First-principles data

compound, space group, case, theory, remark, result, experimental value
Co4 Fe1 Mn1 Ni2, P3m1, +2% biaxial strain in the (0001) plane, DFT (LDA), -, net spin moment 1.0 μB/atom, -
Fe1 O6 Sr2 Ti1, P4/mmm, -, DFT-PBEsol, doubtful, net spin moment 0.3 μB/atom, -
ordered In0.5Ga0.5Te, R3m, -, PBE+D3(BJ), -, K0 25 GPa, -
ordered Ga0.75Al0.25N, Pm, at 5 GPa, HSE06@PBE, -, calculated direct band gap 3.953 eV, "Ga0.75Al0.25N (alloy, P63mc): band gap 3.95 eV (film, 106 nm, 300 K, spectroscopic ellipsometry)"
Bi2 Cl1 Lu1 O4, P4/mmm, -, DFT-PBE, without LO-TO splitting, ω_max(Γ) 535 cm^-1, -
V1 W1 Zr1, Imma, -0.5% biaxial strain in the (001) plane, rev-vdW-DF2, -, "near-Fermi-level density of states (DOS, window half-width ≈ 0.2 eV) 1.131 states/eV per atom; elastic strain energy 0.515 meV per atom; direction-averaged in-plane stress σip (positive for tension) -1.066 GPa", -
Al4 La1 Mn1, Pmma, -, DFT-PBE, -, net spin moment 0.3 μB/atom, -
Ca1 Mn1 S1 Se1, Cm, -, AM05, -, maximum spin magnetic moment on a single atom 4.245 μ_B, -
ordered TiNbSi1.25Ge0.75, Pm, "+1.5% uniaxial strain along [100], other dimensions held", DFT-PBEsol, -, "near-Fermi-level density of states (DOS, window half-width ≈ 0.4 eV) 0.561 states/eV per atom; elastic strain energy 1.905 meV per atom; uniaxial stress (tension positive) 2.857 GPa", -
Cu2 S2 Tl1, I4/mmm, -, DFT-PBEsol, -, "near-Fermi-level density of states (DOS, window half-width ≈ 0.2 eV) 0.589 states/eV per atom", -
Al3 N8 V3, Pm, +1% biaxial strain in the (100) plane, DFT-PBEsol, doubtful, conduction-band effective mass 1.20 m₀, -
Ge1 In2 Sb2 Te7, P3m1, -, rVV10, -, E_f -0.2 eV per atom, -
WMo2VTe8, Pm, -, rSCAN, -, calculated bandgap energy 0.0 eV, -
ordered Ga0.5Al0.5As0.5Sb0.5, R3m, -, DFT (LDA), -, E_f -0.2 eV per atom, -
C1 Si1 Ta1 V1, R3m, at 15 GPa, DFT-PBE, -, "near-Fermi-level density of states (DOS, window half-width ≈ 0.2 eV) 0.887 states/eV per atom; ⟨vF⟩ 3.462 10⁵ m/s", -
Al3 B1 N4, Pmm2, -, GW (G0W0@PBEsol), -, calculated bandgap energy 4.3 eV, -